Computed values

Al₂ScInN₄ (I4̄m2, #119) was studied in GGA-PBEsol, where its electron effective mass equals 0.49 mₑ.
Within MACE-MPA-0 (machine-learned potential), PbNbO3 (Pm-3m) (remark: without LO-TO splitting) is found to have a highest Γ-point phonon frequency of 409 cm^-1.
Ta₂VN₃ (P6̄, #174) (-0.75% (0001) biaxial strain) was studied in LDA (remark: doubtful), where its average DOS within approximately ±0.2 eV of the Fermi level equals 0.184 states/eV per atom.
Within GGA-PBEsol, Chevrel-phase Mo₆PbS₈ (+2.4% (0001) biaxial strain) is found to have an E_strain of 8.342 meV per atom and a direction-averaged in-plane stress σip (positive for tension) of 2.914 GPa.
Zr₂NbCN₂ (Imm2, #44) was studied in WC, where its average DOS within approximately ±0.2 eV of the Fermi level equals 0.331 states/eV per atom.
Within GGA-PBE, InAlGa₂O₆ (R3, #146) is found to have a lattice constant a of 5.132 Å, a c-axis lattice parameter of 13.82 Å, a mass per unit volume of 5.961 g/cc, a nearest-neighbor distance averaged over all atoms of 1.956 Å, a shortest In nearest-neighbour distance of 2.109 Å and a d_max from In to its first coordination shell of 2.287 Å.
Within MACE-MPA-0 (machine-learned potential), YGa5N6 (Cm) is found to have a G_VRH of 48.52 GPa, a Young's modulus E in the Hill approximation of 129.7 GPa, a polycrystalline Poisson's ratio ν (Hill average) of 0.336, a polycrystalline P-wave velocity of 5.851 km s⁻¹, a polycrystalline transverse sound velocity of 2.906 km s⁻¹ and a θD from the mean sound velocity of 417.7 K.
Sr₂FeBiO₆ (P4/mmm, #123) was studied in LDA+U, where its computed electronic band gap equals 0.00 eV.
ZrS2 (Pbcn) was studied in HSE06@PBE, where its computed electronic band gap equals 1.59 eV. Measurements on ZrS2 (P-3m1) find a band gap of 1.78 eV (single crystal, optical absorption).
WTiO₄ (Pmn2₁, #31) (-1% (001) biaxial strain) was studied in GGA-PBEsol, where its average DOS within approximately ±0.4 eV of the Fermi level equals 0.421 states/eV per atom, its E_strain equals 2.124 meV per atom and its direction-averaged in-plane stress σip (positive for tension) equals -2.884 GPa.
Within GFN1-xTB (tight binding), PbSi4C3Ge2 (R3m) is found to have an average DOS within approximately ±0.2 eV of the Fermi level of 0.159 states/eV per atom.
K2MgSnO4 (F-43m) was studied in MACE-MPA-0 (machine-learned potential), where its heat of formation equals -1.82 eV atom⁻¹.